DFT results

In the lab, Ga2AlN3 (alloy, P63mc) shows a band gap of 4.09 eV (film, photoluminescence peak). With HLE17, we obtain for trigonal Ga$_{2}$AlN$_{3}$ (P3m1, No. 156) a calculated band-gap energy of 2.8 eV.
With r2SCAN+D3(BJ), we obtain for Mo2W2Se7S (Cm) a minimum optical phonon frequency ω$_{min}$ at the Γ point (imaginary modes negative) of 24.71 cm^-1.
Calculations on rhombohedral Nb$_{2}$WB$_{6}$ (R-3m, No. 166) with DFT (r2SCAN) yield a mass density of 8.846 g cm⁻³, an average nearest-neighbour interatomic distance of 1.967 Å, a cell parameter a of 5.320 Å, a unit cell dimension c of 9.982 Å, an average distance between Nb and its 12 nearest neighbours of 2.435 Å and an average distance between W and its 12 nearest neighbours of 2.427 Å.
With DFT (LDA), we obtain for AlGa2P2Sb (Cm) a V/N of 22 Å³/atom.
Calculations on trigonal ordered TaSnS$_{3.5}$Se$_{0.5}$ (P3m1, No. 156) (-1.5% uniaxial strain along [11-20]) with r2SCAN+D3(BJ) yield a V/N of 21 Å³/atom.
Calculations on orthorhombic Cs$_{2}$MgI$_{3}$Cl (Immm, No. 71) with PET-MAD-S 1.6 (machine-learned potential) (remark: without LO-TO splitting) yield a highest Γ-point phonon frequency of 177 cm^-1.
With DFT (LDA), we obtain for rhombohedral ZnAlPSe (R3m, No. 160) (remark: doubtful) an electron effective mass of 0.35 m_0.
With HSE06+BSE, we obtain for BS (Fmm2) an E$_{B}$ of the lowest-lying direct exciton of 0.364 eV, a lowest bright exciton energy of 3.803 eV and a refractive index at 589 nm including excitonic effects of 2.616.
Calculations on CdZn4Te5 (R3m) with HISS (remark: without LO-TO splitting) yield a highest Γ-point phonon frequency of 202 cm^-1.
Calculations on monoclinic BaN$_{2}$ (C2/c, No. 15) with r2SCAN+rVV10 yield a density of states within about 0.2 eV of the Fermi energy of 0.470 states/eV per atom.
Experiment gives In3Al2P5 (alloy, P63mc) a band gap of 2.23 eV (nanostructure, 300 K, photoluminescence). With rVV10, we obtain for In3Al2P5 (I-4m2) (+1% biaxial strain in the (001) plane) a calculated band-gap energy of 1.0 eV.
Calculations on orthorhombic ordered Ga$_{0.25}$Al$_{0.75}$N (Amm2, No. 38) (-0.5% biaxial strain in the (001) plane) with DFT (r2SCAN) (remark: without LO-TO splitting) yield a highest Γ-point phonon frequency of 745 cm^-1.